Within hybrid DFT (HSE06), tetragonal Rb2TcBr4Cl2 (space group I4/mmm, tetragonal) is found to have a theoretical least direct gap of 2.69 eV and a theoretical band gap with spin-orbit coupling of 2.64 eV.
Si2N3H (space group Cmc21) was studied in hybrid DFT (HSE06), where its theoretical least direct gap equals 6.90 eV.
rhombohedral Bi3AsTe6 (space group R3m, rhombohedral) was studied in r2SCAN+rVV10, where its theoretical least direct gap equals 0.47 eV.
Experimentally, (In0.25Ga0.75)2O3 (alloy) has a band gap of 4.55 eV (film). Experimentally, In0.5Ga1.5O3 (alloy, monoclinic beta-Ga2O3 type (dominant), C2/m) has a band gap of 4.55 eV (film). Within hybrid DFT (HSE06), InGa3O6 (space group Cm) is found to have a theoretical least direct gap of 3.76 eV, a theoretical band gap with spin-orbit coupling of 3.72 eV, a density of 6.11 g/cm³ and an energy above competing phases of 23 meV/atom.
As measured, BaSn(PO4)2 (C2/m) has an optical gap of 3.65 eV (UV absorption edge, UV-Vis absorption). Within hybrid DFT (HSE06), BaSn(PO4)2 (space group C2/m) is found to have a theoretical least direct gap of 6.10 eV.
Within hybrid DFT (HSE06), rhombohedral ZnGa2GeO6 (space group R3, rhombohedral) is found to have a theoretical least direct gap of 4.40 eV.
monoclinic Ag2HgGeS4 (space group Pc, monoclinic) was studied in hybrid DFT (HSE06), where its theoretical least direct gap equals 1.54 eV.
Experiment gives Rb2Te (phase not stated) a band gap of 3.3 eV. Within hybrid DFT (HSE06), α-rubidium telluride is found to have a theoretical least direct gap of 2.51 eV and a theoretical band gap with spin-orbit coupling of 2.35 eV.
Within hybrid DFT (HSE06), hexagonal RbMgCl3 (rubidium magnesium chloride) (space group P63/mmc, hexagonal) is found to have a theoretical least direct gap of 6.45 eV.
Within hybrid DFT (HSE06), monoclinic Sr3Ga2O6 (space group P21, monoclinic) is found to have a theoretical least direct gap of 4.74 eV and a theoretical band gap with spin-orbit coupling of 4.70 eV.
parascandolaite (potassium magnesium trifluoride) was studied in hybrid DFT (HSE06), where its theoretical least direct gap equals 10.02 eV.
Within hybrid DFT (HSE06), orthorhombic MgCd2Se2S (space group Imm2, orthorhombic) is found to have a theoretical least direct gap of 2.24 eV and a theoretical band gap with spin-orbit coupling of 2.17 eV.
Within hybrid DFT (HSE06), monoclinic Mg2Nb2O7 (space group C2/m, monoclinic) is found to have a theoretical least direct gap of 5.13 eV.
Within hybrid DFT (HSE06), rhombohedral BaSeF6 (space group R-3m, rhombohedral) is found to have a theoretical least direct gap of 5.55 eV and a theoretical band gap with spin-orbit coupling of 5.35 eV.
Within hybrid DFT (HSE06), GdWO4Br (space group P-1) is found to have a theoretical least direct gap of 3.96 eV.
Within hybrid DFT (HSE06), Bi2SiO5 (space group Cmc21) is found to have a theoretical least direct gap of 4.04 eV and a theoretical band gap with spin-orbit coupling of 3.66 eV.
monoclinic RbWOBr4 (space group C2/m, monoclinic) was studied in r2SCAN+rVV10, where its theoretical least direct gap equals 0.42 eV.
GdMn3V4O12 (space group Im-3) was studied in hybrid DFT (HSE06), where its theoretical least direct gap equals 1.85 eV, its density equals 5.83 g/cm³ and its energy above competing phases equals 69 meV/atom.
In experiments on Rh2O3 (III, Pbca), the band gap is 1.2 eV. α-rhodium sesquioxide was studied in hybrid DFT (HSE06), where its theoretical least direct gap equals 2.71 eV.
rhombohedral AlGeTe (space group R-3m, rhombohedral) was studied in hybrid DFT (HSE06), where its theoretical least direct gap equals 1.30 eV and its theoretical band gap with spin-orbit coupling equals 1.23 eV.
SbTeS5 (space group P1) was studied in hybrid DFT (HSE06), where its theoretical least direct gap equals 2.16 eV and its theoretical band gap with spin-orbit coupling equals 1.93 eV.
Cu2Al2Te3S (space group C2) was studied in hybrid DFT (HSE06), where its theoretical least direct gap equals 2.05 eV.
Within hybrid DFT (HSE06), tetragonal TlAg2GaSe4 (space group I-4, tetragonal) is found to have a theoretical least direct gap of 0.62 eV and a theoretical band gap with spin-orbit coupling of 0.55 eV.
orthorhombic Hg2CdSe2S (space group Cmc21, orthorhombic) was studied in hybrid DFT (HSE06), where its theoretical least direct gap equals 0.62 eV.
Within hybrid DFT (HSE06), cubic Ba2ZnUO6 (space group Fm-3m, cubic) is found to have a theoretical least direct gap of 3.60 eV.
Ba3La8PtF32 (space group P1) was studied in PBE0, where its theoretical least direct gap equals 5.02 eV, its density equals 5.96 g/cm³ and its energy above competing phases equals 61 meV/atom.
Within hybrid DFT (HSE06), tetragonal Li2MgZnN2 (space group P-4m2, tetragonal) is found to have a theoretical least direct gap of 2.78 eV, a density of 3.70 g/cm³ and an energy above competing phases of 2 meV/atom.
Within hybrid DFT (HSE06), monoclinic Ra3In2(PO4)4 (space group P21/c, monoclinic) is found to have a theoretical least direct gap of 5.65 eV, a theoretical band gap with spin-orbit coupling of 5.66 eV, a density of 5.77 g/cm³ and an energy above competing phases of -21 meV/atom.
Within r2SCAN+rVV10, tetragonal CsCd4As3 (space group P4/mmm, tetragonal) is found to have a theoretical least direct gap of 0.61 eV.
Within r2SCAN+rVV10, Ag2HgSiTe3Se (space group Cm) is found to have a theoretical least direct gap of 0.51 eV.
hexagonal NaSrP (space group P-62m, hexagonal) was studied in hybrid DFT (HSE06), where its theoretical least direct gap equals 2.00 eV and its theoretical band gap with spin-orbit coupling equals 1.99 eV.
monoclinic GaNbO3 (space group C2/m, monoclinic) was studied in hybrid DFT (HSE06), where its theoretical least direct gap equals 2.63 eV and its theoretical band gap with spin-orbit coupling equals 2.41 eV.